DFT (PBEsol) predicts that Ni2CoFeB2 in Fmm2 (-1.2% uniaxial deformation along [010]) has a D(E) averaged from about 0.2 eV below to about 0.2 eV above E_F of 0.958 states/eV per atom, a spin polarisation in the vicinity of the Fermi level of -35.44 %, a largest on-site spin moment of 1.679 Bohr magnetons, a strain-induced change in total energy of 1.048 meV per atom and a stress along the uniaxial loading direction (positive for tension) of -3.350 GPa.
Experimentally, unstrained Pr2CuO4 (I4/mmm) has a volume of 13.69 Å³/atom (diffraction). DFT (PBE) predicts that T′-Pr2CuO4 in I4/mmm (+0.8% biaxial strain in the (001) plane) has a mean atomic volume of 13.6 Å3/atom.
r2SCAN meta-GGA gives ScInAlN3 in P3m1 (P3m1 order with 25% unlike pairs) an electron effective mass m* of 0.68 m0.
r2SCAN meta-GGA predicts that Ge8Se3Te5 in Cm (-1.5% biaxial strain in the (001) plane) has a mean atomic volume of 25.9 Å3/atom.
In the lab, Ge (BC8, Ia-3) shows a = 6.932 Å (298 K, metastable, recovered from high pressure, powder X-ray diffraction). In the lab, Ge (δ, cubic, Ia-3) shows a density of 5846 kg/m³ (metastable, decompressed from high pressure). DFT (PBEsol) gives germanium (Ge) in Ia-3 (at 3 GPa) a lattice parameter a of 6.853 angstrom, a volumetric mass density of 5.995 g/cm^3, an average nearest-neighbour interatomic distance of 2.445 angstrom, a d_min(Ge–first shell) of 2.445 angstrom, a longest Ge bond length in the first coordination shell of 2.460 angstrom and a ΔV/V_0 of -4.091 %.
RPBE predicts that Zr3VN4 in Pm-3m (+1% biaxial strain in the (001) plane, other dimensions held) has a D(E) averaged from about 0.4 eV below to about 0.4 eV above E_F of 0.258 states/eV per atom and a largest on-site spin moment of 1.987 Bohr magnetons.
LAK predicts that InCuAgRu in Pmmm (remark: doubtful: it includes the strain energy of another functional's geometry) has an enthalpy of formation of 0.23 eV atom⁻¹.
DFT (PBEsol) gives V3PdCu3Mg in P4mm an enthalpy of formation of 0.07 eV atom⁻¹.
optB86b-vdW gives CuPtAsS2 in Cmc2_1 (+2.4% uniaxial deformation along [010]) (remark: doubtful) a D(E) averaged from about 0.2 eV below to about 0.2 eV above E_F of 0.111 states/eV per atom.
DFT (PBE) gives NbW2Si6 in Fmmm a computed band gap E_g of 0.00 eV.
PBE+D3(BJ) gives 1T-niobium ditelluride in P-3m1 a D(E) averaged from about 0.2 eV below to about 0.2 eV above E_F of 0.652 states/eV per atom and a mean Fermi velocity ⟨v_F⟩ of 4.581 10⁵ m/s.
r2SCAN meta-GGA gives potassium tetrachloropalladate (K2PdCl4) in P4/mmm ((100) plane strained biaxially by +1.2%) a strain-induced change in total energy of 0.497 meV per atom and an average in-plane normal stress (+ tensile, − compressive) of 0.387 GPa.
GFN1-xTB (tight binding) gives δ-titanium mononitride ((001) plane strained biaxially by +0.75%) a lowest zone-centre optic mode frequency (negative when imaginary) of 263.9 cm⁻¹.
r2SCAN meta-GGA predicts that In3SrNaP4 in P-43m ((001) plane strained biaxially by +2%) has a strain-induced change in total energy of 4.795 meV per atom and an average in-plane normal stress (+ tensile, − compressive) of 1.374 GPa.
DFT-LDA gives Co2Mo in Fd-3m (uniaxial [001] strain of +1.5%, laterally clamped) (remark: doubtful) a strain-induced change in total energy of 3.665 meV per atom and a stress along the uniaxial loading direction (positive for tension) of 6.891 GPa.
PET-OMat-S (machine-learned potential) predicts that samarium monotelluride (SmTe) in P6_3/mmc (hexagonal wurtzite as starting point) has an energy relative to the rock-salt phase of 234.6 meV per atom.
In the lab, InPS4 (I-4) shows a band gap of 3.44 eV. WC gives InPS4 in I-4 a computed minimum direct band gap of 2.411 eV.
revTPSS predicts that HfNbCN in R3m (remark: doubtful: it includes the strain energy of another functional's geometry) has an enthalpy of formation of -1.25 eV atom⁻¹.
PBE+D3 gives CuAu-ordered In0.5Ga0.5P in P-4m2 a reciprocal of the direction-averaged inverse hole effective mass of 0.143 m0.
PW91 predicts that ordered Hg0.25Cd0.75S0.75Se0.25 in P3m1 has a mean atomic volume of 27.0 Å3/atom.
r2SCAN+rVV10 predicts that ordered In0.8Ga0.2As in R3m (at 4 GPa) has a mean atomic volume of 25.6 Å3/atom.
DFT (PBE) predicts that yttrium tantalate (YTaO4) in C2/m has an electron effective mass m* of 1.09 m0.
Experimentally, Al2Ti (Cmmm) has a = 3.959, b = 12.094, c = 4.032 Å (diffraction, on the paper's own axes). Experimentally, unstrained Al2Ti (I41/amd) has a density of 3.512 g/cm³ (X-ray density). DFT (PBE) gives ZrGa2-type Al2Ti (-1% uniaxial deformation along [010]) a lattice parameter a of 3.939 angstrom, a unit-cell parameter b of 12.03 angstrom, a lattice parameter c of 4.018 angstrom, a volumetric mass density of 3.554 g/cm^3, an average nearest-neighbour interatomic distance of 2.723 angstrom and a d_min(Al–first shell) of 2.708 angstrom.
rev-vdW-DF2 predicts that Ge2AsF in Pmn2_1 has an enthalpy of formation of -0.66 eV atom⁻¹.
optB88-vdW predicts that SnSi2Ge3 in P3m1 (-1% uniaxial deformation along [0001]) has a D(E) averaged from about 0.2 eV below to about 0.2 eV above E_F of 0.028 states/eV per atom.
DFT (PBE) gives ordered Nb0.5Ta0.5C in P4/mmm a volumetric mass density of 11.00 g/cm^3, an average nearest-neighbour interatomic distance of 2.234 angstrom, a lattice parameter a of 3.172 angstrom, a lattice parameter c of 4.468 angstrom and a mean bond length between the Nb site and its 6 nearest neighbours of 2.240 angstrom.
DFT (PBEsol) gives ordered PbHgSe1.5Te0.5 in Pm a mean bond length between the Pb site and its 4 nearest neighbours of 3.021 angstrom.
r2SCAN+rVV10 gives GaB2Sb2P in Amm2 an enthalpy of formation of 0.48 eV atom⁻¹.
GW (G₀W₀@PBE) predicts that ScB5N6 in P3m1 has a computed minimum direct band gap of 2.947 eV.
As measured, Mg2Y (P63/mmc) has a formation enthalpy of -36.01 kJ/mol, or -0.1244 eV/atom (calorimetry). BLYP gives Mg2Y in P6/mmm an enthalpy of formation of -0.09 eV atom⁻¹.
r2SCAN+rVV10 predicts that MoTeSe in R3m ((0001) plane strained biaxially by +2%) has a computed band gap E_g of 0.58 eV.
DFT (PBE) gives AlPtBa in P-6m2 a D(E) averaged from about 0.2 eV below to about 0.2 eV above E_F of 0.893 states/eV per atom.